Simulation summary

[MACE-MPA-0+D3(BJ) (machine-learned potential)] BrI₂Sc in C2/m, 3 GPa (remark: without LO-TO splitting): highest Γ-point phonon frequency = 275 cm⁻¹
[r²SCAN] Cs₃HO₄S in P-43m, lattice parameters set to Cs₃SO₄F values (remark: without LO-TO splitting): highest Γ-point phonon frequency = 1081 cm⁻¹
[r²SCAN] Mg2GeO4 in Imma, on the lattice of Mg2SiO4 (remark: without LO-TO splitting): highest Γ-point phonon frequency = 856 cm⁻¹ [experiment: unstrained Mg2GeO4 (Fd-3m): highest zone-centre phonon = 777 cm⁻¹ (powder, Raman)]
[rVV10] Se₃TeVZr in P3m1 (remark: without LO-TO splitting): highest Γ-point phonon frequency = 257 cm⁻¹
[r²SCAN] Cu₂NiO₂ in R-3m (remark: doubtful; without LO-TO splitting): highest Γ-point phonon frequency = 420 cm⁻¹
[PET-OMAD-S (machine-learned potential)] InPd₃ in Pm-3m (remark: without LO-TO splitting): highest Γ-point phonon frequency = 201 cm⁻¹
[HSE06] ordered Mg₀.₂Cd₀.₈O in I-4 (remark: without LO-TO splitting): highest Γ-point phonon frequency = 508 cm⁻¹
[PET-OMat-S (machine-learned potential)] AsLaPd₂Sb in Cmcm (remark: without LO-TO splitting): highest Γ-point phonon frequency = 212 cm⁻¹
[HSE06] BaCu₂P₄ in I4/mmm (remark: without LO-TO splitting): highest Γ-point phonon frequency = 487 cm⁻¹
[PBEsol] F₆In₂Zr in C2/m, ε_[100] = -1%, uniaxial (remark: without LO-TO splitting): highest Γ-point phonon frequency = 568 cm⁻¹
[SevenNet-l3i5 (machine-learned potential)] AlRu₃Ti₂ in P4/mmm, +1.2% (001) biaxial strain (remark: without LO-TO splitting): highest Γ-point phonon frequency = 393 cm⁻¹
[r2SCAN+rVV10] SrGe2I6 in C2/m (remark: without LO-TO splitting): highest Γ-point phonon frequency = 164 cm⁻¹